We ran hybrid DFT (HSE06) on hexagonal Zn7O6S (space group P6_3, #173) (temperature: 300) and found that its mean lattice contribution to the thermal conductivity at 300 K with all elements monoisotopic (Boltzmann equation, HSE06) is 20.14 W/(m·K), its four-phonon scattering fraction for heat-carrying phonons at 300 K (BTE, HSE06) is 7.9 % and its HSE06 BTE mean free path Λ50 at 50% thermal conductivity accumulation at 300 K is 263.9 nm.
We ran r2SCAN+rVV10 on cubic IrCdBi (space group F-43m, #216) and found that its modulus of rigidity is 27 GPa and its Young's modulus is 76 GPa.
When alpha-SnSe (space group Pnma) is calculated with r2SCAN+rVV10, the cell volume per atom is 27.2 Å³/atom. Measurements on SnSe (Fm-3m) find a volume of 27.27 Å³/atom (diffraction).
When hexagonal ScZrN2 (space group P6_3/mmc, #194) is calculated with DFT (PBEsol), the E_f is -1.99 eV atom⁻¹.
We ran isotropic Eliashberg theory in r2SCAN on hexagonal Ti3NbN4 (space group P6_3/mmc, #194) and found that its isotropic Eliashberg Tc is 17.0 K.
We ran DFT (r2SCAN) on the monoclinic TiRu2O6(100) surface (space group P2_1/c, #14) and found that its specific surface energy is 1.39 J m⁻².
When triclinic TlRh5S8 (space group P-1, #2) (temperature: 600, bands: hse06, carriers: holes, doping: 19) is calculated with AMSET without the carriers' screening of phonons (r2SCAN's bands fitted to HSE06's, with spin-orbit coupling), the μp at 600 K from AMSET is 9 cm² V⁻¹ s⁻¹, the hole mobility μh at 600 K along the second-highest-mobility axis (AMSET) is 8 cm² V⁻¹ s⁻¹, the relative contribution of polar optical phonons to hole scattering in the pure crystal at 600 K is 96 %, the hole POP scattering rate at 600 K (undoped crystal) is 157.7 per ps, the μh (p = 10¹⁹ cm⁻³, 600 K, AMSET) is 8 cm² V⁻¹ s⁻¹ and the σ (p = 10¹⁹ cm⁻³, 600 K, AMSET) is 13 S/cm.
We ran r2SCAN+rVV10 on rhombohedral Ge4Te5 (space group R3m, #160) (spin polarisation off) and found that its E_f is -0.04 eV atom⁻¹.
We ran DFT (r2SCAN) on Lu3YC3 (space group R3c) and found that its modulus of rigidity is 42 GPa and its Young's modulus is 110 GPa.
We ran DFT (r2SCAN) on cubic Y4BiTe3 (space group Pm-3m, #221) and found that its density ρ is 6.59 g/cm^3, its E_hull (compound itself excluded from the hull) is 17 meV per atom, its atomisation energy per atom is 4.64 eV atom⁻¹ and its total DOS at the Fermi energy is 0.53 per eV per atom.
We ran DFT (r2SCAN) on the orthorhombic ZnAs2(201) surface (space group Pna2_1, #33) and found that its specific surface energy is 0.60 J m⁻².
We ran DFT (r2SCAN) on tetragonal Gd3Mg2AlSi2O12 (space group I4_1/acd, #142) (remark: the magnetic order is undecided) and found that its maximum local magnetic moment is 6.88 μ_B, its magnetization is 0.00 T and its energy advantage of parallel spin alignment over the best alternative arrangement is -1 meV per magnetic atom.
When Ag2MgGeTe4 (space group I-42m) (temperature: 900, bands: hse06, carriers: holes, doping: 19) is calculated with AMSET without the carriers' screening of phonons (r2SCAN's bands fitted to HSE06's, with spin-orbit coupling), the AMSET-predicted Seebeck coefficient α at nh = 10¹⁹ cm⁻³ and T = 900 K is 410 uV/K, the AMSET-calculated p-type power factor maximized over carrier concentration at 900 K is 20.9 μW/(cm K²), the peak thermoelectric power factor (PF) for holes along the most favorable axis calculated with AMSET at 900 K is 23.2 μW/(cm K²), the thermoelectric power factor (PF) anisotropy ratio, best/worst axis, with hole doping optimized for the best axis (AMSET, T = 900 K) is 1.4 and the figure of merit zT at 900 K and optimal hole doping, using an assumed value of κl is 1.05.
We ran r2SCAN+rVV10 on osarsite (OsAsS) (space group P21/c) and found that its bulk modulus is 176 GPa.
When trigonal ScAl5N5 (space group P3m1, #156) is calculated with DFT (r2SCAN), the cell volume per atom is 11.3 Å³/atom.
We ran DFT (PBEsol) on Y2Au6Cd (space group I4/mmm) and found that its density ρ is 13.90 g/cm^3, its E_hull (compound itself excluded from the hull) is 54 meV per atom and its total DOS at the Fermi energy is 0.31 per eV per atom.